Computed values

| Formula | Symmetry | Theory | Remark | Compression modulus [GPa] | experiment |
|---|---|---|---|---|---|
| NbTa5C6 | P-3m1 | PET-OMat-S (machine-learned potential) | - | 313 | - |
| Cs3NaMo2O8 | P-3m1 | PET-OMAD-S (machine-learned potential) | - | 25 | - |
| La1 O4 Sc3 Se4 | No. 5 | DFT (PBEsol) | - | 102 | - |
| Al1 Co1 Cu1 | No. 107 | DFT (PBEsol) | - | 175 | - |
| As1 Cl3 F1 Rb1 | No. 1 | SevenNet-l3i5 (machine-learned potential) | doubtful: it relaxed to a cell whose proportions differ from the given one's by over 8% | 9 | - |
| Al1 In1 Se1 Te3 Zn1 | No. 1 | HSE12 | - | 32 | - |
| F2 H1 La1 | No. 160 | rVV10 | - | 60 | - |
| SrH2 | Fm-3m | DFT (r2SCAN) | - | 37 | SrH2 (P63/mmc): bulk modulus 42.4 GPa (extrapolated to zero pressure from above about 7 GPa, at room temperature, by x-ray diffraction under compression, on a powder) |
| Ag1 Sn1 Zr1 | No. 186 | DFT (PBEsol) | - | 112 | - |
| As3 Cu2 Sb1 Sn2 | No. 5 | MACE-MPA-0 (machine-learned potential) | - | 57 | - |
| Ca1 Ir1 La1 Zn1 | No. 38 | DFT (PBEsol) | - | 63 | - |
| ordered Na0.5Li1.5O | No. 224 | PBEsol+D3(BJ) | - | 77 | - |
| Ag3 Au1 Ba2 Bi4 Ca2 | No. 8 | PET-OMat-S (machine-learned potential) | - | 35 | - |
| Cl3 I1 Pb1 Tl2 | No. 8 | SevenNet-0 (machine-learned potential) | - | 11 | - |
| K1 O1 Rb1 | No. 131 | PET-OMAD-S+D3(BJ) (machine-learned potential) | - | 31 | - |
| ordered AlP0.6As0.4 | No. 160 | DFT (PBEsol) | - | 81 | - |
| ordered Si0.75Ge0.25O2 | No. 5 | DFT (r2SCAN) | - | 16 | - |
| Ag2 S3 Sc2 Se1 | No. 5 | PET-MAD-S 1.6 (machine-learned potential) | - | 54 | - |
| AlInSbBi | Pmm2 | DFT (LDA) | - | 46 | - |
| Ca2 O8 Si3 | No. 12 | DFT (PBEsol) | - | 165 | - |
| Al4 Ru1 Sc5 | No. 123 | DFT (PBEsol) | - | 93 | - |
| La1 Si1 Ta1 | No. 129 | DFT (PBEsol) | - | 79 | - |
| Ge1 In1 O3 | No. 162 | DFT (PBEsol) | - | 108 | - |
| Cs2SI3ClBr2 | Fmm2 | DFT (PBEsol) | - | 11 | - |